Simulation summary

* Cu3SbS4 (P-43m): optB88-vdW ΔEf -0.33 eV atom⁻¹; vs observed: Cu3SbS4 (I-42m): formation enthalpy = -248 kJ/mol (powder, 298 K, EMF)
* Zr3Hf (Pmm2): DFT (PBEsol) lattice parameter a 3.181 Å, lattice constant b 5.084 Å, c-axis lattice parameter 5.505 Å, crystal density 8.434 g cm⁻³, nearest-neighbor distance averaged over all atoms 3.134 Å
* Sn2Ru3Si (Cmmm): MS0 density of states N(E) averaged over approximately EF ± 0.2 eV 0.258 states/eV per atom
* Ga2Al3ZnCa3 (P-62m): SevenNet-0 (machine-learned potential) bulk elastic modulus 49 GPa
* LaGeAl (P-6m2): DFT-LDA density of states N(E) averaged over approximately EF ± 0.2 eV 0.177 states/eV per atom, average band velocity magnitude at EF 4.164 10⁵ m/s
* HfRh2Ni (P4/mmm): GAM density of states N(E) averaged over approximately EF ± 0.2 eV 1.226 states/eV per atom, average band velocity magnitude at EF 2.692 10⁵ m/s
* TaNi6Ga (P4/mmm): rev-vdW-DF2 density of states N(E) averaged over approximately EF ± 0.2 eV 0.210 states/eV per atom
* BiSb3STe5 (Pm), +2.4% uniaxial strain along [001]: r2SCAN+D3(BJ) energy difference ΔE with respect to the unstrained lattice 1.394 meV atom⁻¹, uniaxial stress (tension positive) 0.563 GPa